optB86b-vdW gives trigonal MoHfCN (space group P3m1) (-2.4% biaxial strain in the (0001) plane) a near-Fermi-level density of states (DOS, window half-width ≈ 0.2 eV) of 0.840 states/eV per atom and a Fermi-surface average of vF of 2.808 10⁵ m/s.

PBE+D3(BJ) predicts that trigonal AlGaP2 (space group P3m1) (+1% uniaxial strain along [0001]) has a me* of 0.29 m₀.

PET-MAD-S 1.6+D3(BJ) (machine-learned potential) predicts that rhombohedral tin carbide (space group R3m) has an average volume per atom of 16 A^3/atom.

vdW-DF-cx predicts that trigonal CrWS2Se2 (space group P3m1) (remark: without LO-TO splitting) has a highest optical phonon frequency at Γ of 441 cm^-1.

GGA-PBEsol gives copper an average volume per atom of 11 A^3/atom. In the lab, Cu (Fm-3m) shows a volume of 11.79 Å³/atom (293 K, diffraction).

PET-OMAD-S+D3(BJ) (machine-learned potential) predicts that CaCdF4 (space group P4/mmm) (-0.8% biaxial strain in the (100) plane) has a strain energy per atom of 0.733 meV/atom and an average in-plane stress (tensile positive) of -1.158 GPa.

r²SCAN gives trigonal AlGa2PAs2 (space group P3m1) a directionally averaged hole effective mass (harmonic mean) of 0.182 m₀.

PBE+D3 predicts that tetragonal AlGa2In2N5 (space group I-4m2) (remark: doubtful: it includes the strain energy of another functional's geometry) has a ΔE relative to the Imm2 configuration of 2.551 meV/atom.

GGA-PBE predicts that tetragonal AlHfC2 (space group P4/mmm) has a ΔEf of -0.1 eV atom⁻¹.

SevenNet-l3i5 (machine-learned potential) predicts that orthorhombic Zn4Cu2AuCo (space group Pmmm) has a compression modulus of 129 GPa.

PW91 predicts that hexagonal ReMo2WS8 (space group P-6m2) (+2% uniaxial strain along [11-20]) has a near-Fermi-level density of states (DOS, window half-width ≈ 0.4 eV) of 0.260 states/eV per atom.

LDA gives ScNbO4 (space group P-4m2) (at 8 GPa) (remark: doubtful) a me* of 0.58 m₀.

GGA-PBE gives tetragonal Ga2Pt2Y (space group I4/mmm) (on the lattice of YPt2Si2) a near-Fermi-level density of states (DOS, window half-width ≈ 0.2 eV) of 0.625 states/eV per atom.

BLYP predicts that pyrite iron disulfide has a me* of 0.40 m₀.

PET-OMat-S (machine-learned potential) gives cubic Al2Ba (space group Fd-3m) a modulus of rigidity (Hill average) of 37.94 GPa, a Hill-averaged Young's modulus of 88.01 GPa, a C11 of 92.08 GPa, a C12 of 18.66 GPa, a C44 of 38.78 GPa and a VRH Poisson's ratio of 0.160.

LDA gives orthorhombic VLiK2S4 (space group Fddd) (-2% biaxial strain in the (001) plane) a me* of 1.35 m₀.

MACE-MPA-0+D3(BJ) (machine-learned potential) predicts that tetragonal SnTiPb2O6 (space group P4/mmm) has a ΔEf of -2.0 eV atom⁻¹.

PET-OMat-S (machine-learned potential) gives B2 AlIr an average volume per atom of 14 A^3/atom.

HSE06@PBE predicts that monoclinic Zn2MgO3 (space group Cm) (Cm order with 39% unlike pairs) has a calculated bandgap energy of 3.3 eV. Experimentally, Zn2MgO3 (alloy, P63mc) has a band gap of 3.99 eV (film, optical transmission).

PET-OMat-S (machine-learned potential) gives monoclinic SnGeS2 (space group Cm) (remark: without LO-TO splitting) a highest optical phonon frequency at Γ of 240 cm^-1.

GGA-PBEsol gives trigonal Nb2WC3 (space group P-3m1) a near-Fermi-level density of states (DOS, window half-width ≈ 0.2 eV) of 0.408 states/eV per atom.

HSE predicts that hexagonal aluminum arsenide (space group P6_3/mmc) (at 2 GPa) has a calculated bandgap energy of 0.0 eV. In the lab, AlAs (F-43m) at ambient pressure shows a band gap of 2.2 eV (0 K).

rigid-ion Morse (force field) gives trigonal Ti3Sr2BaO9 (space group P-3m1) (+2% biaxial strain in the (11-20) plane) an average volume per atom of 13 A^3/atom.

GGA-PBE gives hcp aluminum (space group P6_3/mmc) (+1% biaxial strain in the (0001) plane) a lowest zone-center optical phonon frequency (negative if imaginary) of 137.8 cm^-1.

PET-OMat-S (machine-learned potential) predicts that monoclinic PtCoSi2 (space group P2_1) (remark: without LO-TO splitting) has a highest optical phonon frequency at Γ of 341 cm^-1.

GGA-PBEsol predicts that orthorhombic TiPbO4 (space group Cmmm) has a directionally averaged hole effective mass (harmonic mean) of 1.746 m₀.

r²SCAN gives monoclinic Zn4S3Se (space group Pm) (-0.75% uniaxial strain along [001]) a directionally averaged hole effective mass (harmonic mean) of 0.436 m₀, a strain energy per atom of 0.369 meV/atom and a σ (uniaxial, tension positive) of -0.713 GPa.

LDA predicts that trigonal As2AlB3N6 (space group P3m1) has a near-Fermi-level density of states (DOS, window half-width ≈ 0.4 eV) of 0.179 states/eV per atom.

r²SCAN predicts that L12 Pt3Fe (space group Pm-3m) (remark: not the ground state) has a lowest zone-center optical phonon frequency (negative if imaginary) of 106.2 cm^-1.

GGA-PBE predicts that monoclinic Sn2Au3In2 (space group C2/m) has a ΔEf of -0.1 eV atom⁻¹.

GGA-PBE predicts that orthorhombic AlGaBP3 (space group C222_1) (+4.5% shear strain between [010] and [001]) has a ⟨dNN⟩ of 2.127 Å, a distance from phosphorus to the closest atom in its first coordination shell of 1.997 Å and a maximum first-shell P–neighbour separation r_max of 2.054 Å.

LDA predicts that orthorhombic SnGeSeTe (space group Pmc2_1) (remark: doubtful: it includes the strain energy of another functional's geometry) has a ΔEf of -0.2 eV atom⁻¹.